Within DFT (PBE), PtNi3 (Cmmm) is found to have an average volume per atom of 12.3 Å³/atom.
Within PET-OMat-S+D3(BJ) (machine-learned potential), trigonal MnMgTe2 (P3m1) (remark: not the ground state) is found to have an average volume per atom of 31.8 Å³/atom.
W3Mo5N8 (Pmm2) (Pmm2 order with 56% unlike pairs) was studied in DFT (r2SCAN), where its average volume per atom equals 10.0 Å³/atom.
hexagonal Ti3C2Al (P63/mmc) was studied in PET-OMat-S (machine-learned potential), where its average volume per atom equals 12.8 Å³/atom.
Within DFT (r2SCAN), tetragonal ordered Sc0.5In0.5N (P4/mmm) is found to have an average volume per atom of 12.0 Å³/atom.
Within SevenNet-l3i5 (machine-learned potential), tetragonal Si3GeSn2 (I-4m2) (at 1 GPa) is found to have an average volume per atom of 25.3 Å³/atom.
Within rev-vdW-DF2, trigonal HfSSe (P3m1) (+0.75% uniaxial strain along [1-100]) is found to have an average volume per atom of 23.3 Å³/atom.
Within DFT (PBE), TaNb5N6 (Cm) is found to have an average volume per atom of 10.7 Å³/atom.
Within PET-OMAD-S (machine-learned potential), monoclinic Ge9C (Cm) is found to have an average volume per atom of 20.1 Å³/atom.
orthorhombic FeTeO4 (Cmmm) was studied in PET-OMat-S (machine-learned potential) (remark: not the ground state), where its average volume per atom equals 12.0 Å³/atom.
Within EAM (force field), CoPdNi (P3m1) (-2% biaxial strain in the (11-20) plane) is found to have an average volume per atom of 12.3 Å³/atom.
cubic Ag4Pt (Im-3m) was studied in DFT (r2SCAN), where its average volume per atom equals 22.2 Å³/atom.
Experimentally, unstrained SiC (P3m1) has a volume of 10.35 Å³/atom (diffraction). Within GFN1-xTB (tight binding), 14H-SiC (+3% biaxial strain in the (10-10) plane) is found to have an average volume per atom of 11.8 Å³/atom.
Ga7N6As (R3m) was studied in PET-OMAD-S (machine-learned potential), where its average volume per atom equals 12.6 Å³/atom.
Within LDA+U, TiSiSe4 (P2) (remark: doubtful: it relaxed to a cell whose proportions differ from the given one's by over 8%) is found to have an average volume per atom of 34.1 Å³/atom.
Within DFT (r2SCAN), monoclinic Nb2AlLaO8 (Cm) is found to have an average volume per atom of 14.5 Å³/atom.
Within rVV10, monoclinic ordered SnS0.25Se0.75 (Pm) is found to have an average volume per atom of 28.1 Å³/atom.
Within DFT (PBEsol), orthorhombic W2CrCN2 (Amm2) (-0.5% uniaxial strain along [100]) is found to have an average volume per atom of 9.5 Å³/atom.
Within DFT (PBE), orthorhombic VEr2C2 (Pnma) is found to have an average volume per atom of 16.1 Å³/atom.
Within SevenNet-0 (machine-learned potential), tetragonal Ba2SO (P4/mmm) is found to have an average volume per atom of 28.2 Å³/atom.
orthorhombic VNbN2 (Pmm2) (+2.25% biaxial strain in the (001) plane) was studied in DFT (PBEsol), where its average volume per atom equals 9.9 Å³/atom.
When PtMn (P4/mmm) is measured, the volume is 13.79 Å³/atom (diffraction). Within SevenNet-l3i5 (machine-learned potential), cubic PtMn (Pm-3m) (remark: not the ground state) is found to have an average volume per atom of 15.3 Å³/atom.
cubic SnAuCdLi (F-43m) was studied in PET-OMat-S (machine-learned potential), where its average volume per atom equals 19.9 Å³/atom.
Within CHGNet 0.3.0 (machine-learned potential), rhombohedral W2NbTa2C5 (R-3m) (at 2.5 GPa) is found to have an average volume per atom of 10.9 Å³/atom.